{"compound": "Ba2CsPBr2", "space_group": "P-6m2", "method": "LAK", "electron effective mass [mₑ]": 0.42}
{"compound": "Mg3ZnO4", "space_group": "Pm-3m", "system": "+1.5% shear strain between [001] and [110]", "method": "GW (G0W0 from PBEsol)", "calculated direct band gap [eV]": 5.475}
{"compound": "Sr2NaSiI", "space_group": "P4mm", "system": "+2% uniaxial strain along [001]", "method": "PBEsol", "volume per atom [Å3/atom]": 42.8}
{"compound": "CsRbSnF6", "space_group": "P3m1", "system": "-1% biaxial strain in the (10-10) plane", "method": "GLLB-SC", "directionally averaged hole effective mass (harmonic mean) [mₑ]": 2.586}
{"compound": "ordered Hf0.75Zr0.25N", "space_group": "C2/m", "system": "C2/m order with 46% unlike pairs", "method": "PBEsol", "density of electronic states g(E) within roughly 0.4 eV on either side of the Fermi level [states/eV per atom]": 0.286, "energy measured from that of the C2/m ordering with an unlike-pair fraction of 42% [meV atom⁻¹]": 2.933}
{"compound": "IrLaP", "space_group": "I41md", "method": "PBEsol", "volume per atom [Å3/atom]": 20.1}
{"compound": "ordered GeS1.25Te0.75", "space_group": "Pm", "system": "on the lattice of Hf4S5Te3", "method": "PBE+D3(BJ)", "density of electronic states g(E) within roughly 0.4 eV on either side of the Fermi level [states/eV per atom]": 0.388}
{"compound": "Co2Pd2GeSi3", "space_group": "Pm", "method": "PBEsol", "ΔHf [eV atom⁻¹]": -0.57}
{"compound": "ordered In0.5Ga0.5Te", "space_group": "R-3m", "method": "PW91", "density of electronic states g(E) within roughly 0.2 eV on either side of the Fermi level [states/eV per atom]": 0.453, "⟨vF⟩ [10⁵ m/s]": 8.465}
{"compound": "TaNb2VO10", "space_group": "Pm", "method": "r2SCAN", "ΔHf [eV atom⁻¹]": -2.85}
{"compound": "MoTi", "space_group": "Cmmm", "system": "+3% uniaxial strain along [001]", "method": "EAM (force field)", "remark": "doubtful: it relaxed to a cell whose proportions differ from the given one's by over 8%", "energy difference ΔE with respect to the unstrained lattice [meV atom⁻¹]": 10.02, "axial stress under uniaxial loading (tensile positive) [GPa]": 6.433}
{"compound": "Sc3YLu2O9", "space_group": "P3m1", "system": "-3% biaxial strain in the (0001) plane", "method": "HSE06", "calculated band-gap energy [eV]": 5.31}
{"compound": "Ge2SiN4", "space_group": "Pm", "system": "+2% biaxial strain in the (001) plane", "method": "SevenNet-l3i5+D3(BJ) (machine-learned potential)", "volume per atom [Å3/atom]": 12.0}
{"compound": "ordered Hf0.25Zr0.75O2", "space_group": "Pmm2", "system": "+2.25% shear strain between [100] and [010]", "method": "PBE", "⟨dNN⟩ [Å]": 2.073, "min. Zr–1NN distance [Å]": 2.074, "largest Zr–ligand distance in the first coordination shell [Å]": 2.081}
{"compound": "NiPS3", "space_group": "C2/m", "method": "r2SCAN0", "calculated band-gap energy [eV]": 4.08, "measured": "band gap 1.6 eV (monoclinic, approximate)"}
{"compound": "Ti5C2N3", "space_group": "R-3m", "system": "-2% biaxial strain in the (0001) plane", "method": "LDA", "volume per atom [Å3/atom]": 9.0}
{"compound": "AlCl3", "space_group": "C2/m", "system": "-0.75% biaxial strain in the (001) plane", "method": "PBE+D3(BJ)", "lowest optical phonon frequency at Γ (imaginary shown as negative) [1/cm]": 116.3, "ε∞ (isotropic average)": 3.127, "polarization-averaged long-wavelength refractive index": 1.768, "measured": "unstrained AlCl3 (C2/m): refractive index 1.56 (at 589 nm)"}
{"compound": "AlGa3N3P", "space_group": "P3m1", "system": "+4.5% shear strain between [0001] and [1-100]", "method": "PBE", "density of electronic states g(E) within roughly 0.2 eV on either side of the Fermi level [states/eV per atom]": 0.058}
{"compound": "ordered Zr0.5Ti0.5N", "space_group": "P-6m2", "method": "rSCAN", "ΔHf [eV atom⁻¹]": -1.86}
{"compound": "ordered In0.5GaAl0.5O3", "space_group": "R3", "method": "PBEsol", "calculated direct band gap [eV]": 2.841}
{"compound": "SnIn", "space_group": "Cmme", "method": "PBE", "largest In–ligand distance in the first coordination shell [Å]": 3.534}
{"compound": "SiIn", "space_group": "I-4m2", "method": "PW91", "volume per atom [Å3/atom]": 21.6}
{"compound": "rock-salt SnSe", "method": "r2SCAN", "volume per atom [Å3/atom]": 27.3, "measured": "volume 27.27 Å³/atom (diffraction)"}
{"compound": "VCuAgO4", "space_group": "Pnma", "method": "PBE+U", "magnetic moment [Bohr magnetons per atom]": 0.00}
{"compound": "ZrGeO4", "space_group": "P-4m2", "method": "WC", "lowest optical phonon frequency at Γ (imaginary shown as negative) [1/cm]": -49.16}
{"compound": "CuTi3", "space_group": "Pm-3n", "method": "r2SCAN", "volume per atom [Å3/atom]": 15.4, "measured": "CuTi3 (P4/mmm): volume 15.53 Å³/atom (diffraction)"}
{"compound": "RbTlTe2", "space_group": "P63/mmc", "method": "r2SCAN+SOC", "volume per atom [Å3/atom]": 37.9}
{"compound": "Al5Cu2Ag5", "space_group": "P3m1", "system": "+1.5% shear strain between [1-100] and [11-20]", "method": "optB88-vdW", "remark": "doubtful", "density of electronic states g(E) within roughly 0.4 eV on either side of the Fermi level [states/eV per atom]": 0.346, "energy difference ΔE with respect to the unstrained lattice [meV atom⁻¹]": 0.051}
{"compound": "SiO2", "space_group": "Pna21", "method": "PET-MAD-S 1.6 (machine-learned potential)", "volume per atom [Å3/atom]": 14.7, "measured": "SiO2 (P3221): volume 12.56 Å³/atom (298 K, diffraction)"}
{"compound": "ReW", "space_group": "R-3m", "system": "at 16 GPa", "method": "PET-MAD-S 1.6 (machine-learned potential)", "enthalpy per atom referenced to the CsCl-type polymorph [meV atom⁻¹]": 236.3}
{"compound": "PtSn4Te10", "space_group": "P-3m1", "system": "at 6 GPa", "method": "rev-vdW-DF2", "density of electronic states g(E) within roughly 0.4 eV on either side of the Fermi level [states/eV per atom]": 0.497}
{"compound": "InNaO2", "space_group": "R-3m", "system": "+2% uniaxial strain along [11-20]", "method": "RPBE", "calculated direct band gap [eV]": 2.223, "measured": "unstrained InNaO2 (rhombohedral delafossite, R-3m): band gap 3.9 eV (powder, diffuse reflectance spectroscopy)"}